DFT results

## C40 VSi2 [P6222], +2% biaxial strain in the (11-20) plane
MACE-MPA-0 (machine-learned potential) results
strain energy Es: 14.91 meV/atom
average in-plane normal stress (+ tensile, − compressive): 8.993 GPa

## InGa3PSb3 [Pmm2]
DFT (PBEsol) results
cell volume per atom: 27.6 Å^3/atom

## CsHgSb [R3m]
DFT (PBEsol) results
bulk elastic modulus: 21 GPa

## Ba3CoO6 [C2/m], on the lattice of Ba3IrO6
hybrid DFT (HSE06) results
magnetization M: 0.30 μ_B/atom

## In2AlNAs2 [I-4m2]
HISS results
conduction-band effective mass: 0.08 m_0

## HgInPTe [R3m]
PET-MAD-S 1.6 (machine-learned potential) results
elastic modulus C44: 18.26 GPa
Voigt-Reuss-Hill Poisson ratio ν_VRH: 0.320
longitudinal sound speed in the polycrystalline material: 3.512 km/s
polycrystalline transverse sound velocity: 1.809 km/s
Debye temperature derived from elastic moduli: 194.2 K

## Ru2Pt [Immm]
DFT (PBEsol) results
cell volume per atom: 13.9 Å^3/atom

## Ba6S5Te [C2/m]
r²SCAN-L results
mh* (harmonic average over directions): 0.789 m_0

## YCd2PO6 [R-3]
SevenNet-l3i5+D3(BJ) (machine-learned potential) results
shear modulus (VRH average): 68.11 GPa
VRH Young's modulus: 182.3 GPa
Voigt-Reuss-Hill Poisson ratio ν_VRH: 0.339
longitudinal sound speed in the polycrystalline material: 6.615 km/s
polycrystalline transverse sound velocity: 3.269 km/s
Debye temperature derived from elastic moduli: 484.3 K

## Ga4AsSb3 [P3m1], on the lattice of In4AsSb3
PET-OMat-S (machine-learned potential) results
remark: without LO-TO splitting
ω_max(Γ): 180 1/cm

## Rb5KSOTe [P4mm]
DFT (r2SCAN) results
remark: doubtful
one-third of the trace of the high-frequency dielectric tensor: 2.964
directionally averaged long-wavelength refractive index: 1.722

## TiPt2S2Se4 [P3m1], at 2 GPa
rVV10 results
remark: without LO-TO splitting
ω_max(Γ): 310 1/cm

## Hf2Ti2O [P-3m1]
DFT (LDA) results
E_f: -1.09 eV atom⁻¹

## KZnAs [P63/mmc]
GAM results
cell volume per atom: 28.7 Å^3/atom
experimental value: volume = 26.43 Å³/atom (diffraction)

## BeZn5SSe5 [Pm], pressurized to 1.5 GPa
r²SCAN+D3(BJ) results
one-third of the trace of the high-frequency dielectric tensor: 6.097
directionally averaged long-wavelength refractive index: 2.469

## MoPt3 [P4/mmm]
hybrid DFT (HSE06) results
E_f: -0.31 eV atom⁻¹

## Al2BAs3 [I-4m2]
PET-OMAD-S (machine-learned potential) results
cell volume per atom: 19.6 Å^3/atom

## 2H delafossite silver aluminate, +2% (0001) biaxial strain
DFT (r2SCAN) results
cell volume per atom: 11.4 Å^3/atom
experimental value: unstrained AgAlO2 (P63/mmc): volume = 11.09 Å³/atom (diffraction)

## corundum-type gallium oxide, -1.2% (10-10) biaxial strain
hybrid DFT (HSE06) results
computed direct gap Eg,dir: 5.004 eV
experimental value: unstrained Ga2O3 (corundum, R-3c): smallest direct gap = 5.32 eV

## ordered Rb2Se0.5Te0.5 [R-3m], -3.6% (11-20) biaxial strain
r²SCAN+D4 results
lowest ω_opt(Γ) (< 0 if imaginary): 31.51 1/cm
one-third of the trace of the high-frequency dielectric tensor: 3.202
directionally averaged long-wavelength refractive index: 1.789

## LaY5Sc2O12 [P1]
DFT (PBEsol) results
bulk elastic modulus: 150 GPa

## seleninyl fluoride [P21/m], pressurized to 4 GPa
sX-LDA results
computed direct gap Eg,dir: 5.277 eV

## Pt2AuMg3 [P4/mmm], pressurized to 3 GPa
hybrid DFT (HSE06) results
remark: without LO-TO splitting
ω_max(Γ): 327 1/cm

## Ti2Sn3S10 [P-3m1], cell parameters taken from Hf2Sn3S10
HSE06+D3(BJ) results
remark: without LO-TO splitting
ω_max(Γ): 379 1/cm

## cubic diamond (carbon)
DFT (PBEsol) results
bulk elastic modulus: 451 GPa
experimental value: bulk modulus = 444 GPa (diamond, 295 K)

## ordered Ge0.5Si0.5C [P-6m2], pressurized to 6 GPa
HSE06+D3(BJ) results
computed direct gap Eg,dir: 2.231 eV

## CdAsP [I212121]
PET-MAD-S 1.6 (machine-learned potential) results
E_f: -0.13 eV atom⁻¹

## InBPSb [R3m]
DFT (LDA) results
mh* (harmonic average over directions): 0.136 m_0

## Sr2NiCuSb2 [P-6m2]
TASK results
density of states N(E) averaged over approximately EF ± 0.2 eV: 0.503 states/eV per atom

## BaSrCrTaO6 [F-43m]
DFT (PBEsol) results
remark: not the ground state
E_f: -2.87 eV atom⁻¹

## Sr2SiO4 [I4/mmm]
AM05 results
mh* (harmonic average over directions): 1.163 m_0

## In3Ga2P4Sb [R3m]
DFT (r2SCAN) results
cell volume per atom: 25.2 Å^3/atom